Compound  Space group  Case  Functional  Remark  Highest phonon wavenumber at q = 0 (without LO–TO splitting) [cm⁻¹]  observed
LaNbO4  I41/amd  -  GGA-PBEsol  without LO-TO splitting  865  LaNbO4 (C2/c): highest zone-centre phonon = 803 cm⁻¹ (at room temperature, by Raman spectroscopy, on a polycrystal)
hexagonal YHBr2  P63/mmc  (0001)-plane biaxial strain: -1.2%  HSE06+D3  without LO-TO splitting  1186  -
tetragonal Al2Ru  I4/mmm  -  GGA-PBEsol  without LO-TO splitting  449  -
Ba2AuAs  R-3m  -  r²SCAN  without LO-TO splitting  127  -
tetragonal NbTa2C2Si  I4mm  -  MACE-MPA-0 (machine-learned potential)  without LO-TO splitting  584  -
trigonal TiVSiC3  P3m1  -  r²SCAN  without LO-TO splitting  791  -
tetragonal AlCu2BSe4  I-4  ε_[001] = -3%, uniaxial  GGA-PBEsol  without LO-TO splitting  551  -
orthorhombic CdMg4SSe4  Imm2  -  PET-OMAD-S (machine-learned potential)  without LO-TO splitting  342  -
HfNiBi  F-43m  -3% biaxial strain in the (110) plane  r²SCAN  without LO-TO splitting  216  -
tetragonal Ti2SiC  P4/mmm  ε_[100] = +0.5%, uniaxial  GGA-PBEsol  without LO-TO splitting  548  -
tetragonal Na2SCl4IBr  I4  -  GGA-PBEsol  without LO-TO splitting  274  -
rhombohedral Sc2CF2  R-3m  (0001)-plane biaxial strain: +0.75%  HSE06+D3  without LO-TO splitting  687  -
cubic PtMgLiP  F-43m  -  GGA-PBEsol  without LO-TO splitting  363  -
orthorhombic In3BAl2Sb6  Pmm2  -  SevenNet-0 (machine-learned potential)  without LO-TO splitting  502  -
rhombohedral Sb3Se2  R-3m  (0001)-plane biaxial strain: -2.4%  GAM  without LO-TO splitting  193  -
V7Ge  Pm-3  -  HSE  without LO-TO splitting  338  -